Calculated properties

With r2SCAN, we obtain for trigonal NiCuSb₂ (P3̄m1, #164) a Δa/a (%) per 1% ΔV/V of 0.30 and a % change in c per 1% change in cell volume of 0.39.
With r2SCAN+rVV10, we obtain for rhombohedral SrCaSeS (R3m, #160) (at a temperature of 300 K) a phononic part of the thermal conductivity of 7.3 W/m·K, a phonon thermal conductivity of the isotopically pure crystal of 7.5 W/m·K, a lattice contribution to the thermal conductivity with 100 nm grains of 4.9 W/m·K, a lattice thermal diffusivity of 5.0 mm²/s, an isochoric heat capacity Cv of 1.48 MJ/(m³ K) and a Cv-weighted anharmonic phonon linewidth as % of frequency of 0.91.
Calculations on tetragonal Co₃Ni₄ (I4/mmm, #139) with r2SCAN yield a vibrational free energy at 50 K of 38 meV/atom, a vibrational free energy at 100 K of 37 meV/atom, a vibrational free energy at 200 K of 24 meV/atom, a vibrational free energy at 298 K of 1 meV/atom, a vibrational free energy at 600 K of -112 meV/atom and a vibrational free energy at 1000 K of -321 meV/atom.
With r2SCAN+U, we obtain for cubic Ni₄TiGeO₈ (F4̄3m, #216) (at a temperature of 300 K) a phonon frequency below which 50% of the heat is carried of 75 1/cm and a phonon frequency below which 90% of the heat is carried of 173 1/cm.
Calculations on monoclinic Sr₆FeIr₂O₁₂ (C2/m, #12) (at a temperature of 300 K) with r2SCAN+U yield a median phonon mean free path for heat conduction of 28 nm, a median group velocity of heat-carrying phonons of 3.0 km s⁻¹ and a median τph (heat carriers) of 7.1 ps.
Experiment gives SrGaGe (alloy, P6/mmm) an electron–phonon coupling constant of 0.53 (by McMillan's formula, McMillan formula from Tc and Debye temperature). Calculations on SrGaGe (P63/mmc) with r2SCAN yield a dimensionless electron–phonon coupling (EPC) strength λ of 0.74, a proportion of the total e-ph coupling strength λ carried by the three lowest-lying branches of 30 %, a superconducting critical temperature Tc of 3.5 K, a Tc^aniso of 3.7 K, a superconducting transition temperature from the McMillan formula of 3.7 K and a critical temperature Tc estimated with the Allen–Dynes equation of 3.9 K.
Calculations on tetragonal RbCaSb (P4/nmm, #129) (at a temperature of 600 K) with r2SCAN+rVV10 yield a phonon frequency below which 50% of the heat is carried of 34 1/cm and a phonon frequency below which 90% of the heat is carried of 181 1/cm.
With r2SCAN, we obtain for trigonal Tl₂TiF₆ (P3̄m1, #164) a formation enthalpy of -3.00 eV/atom.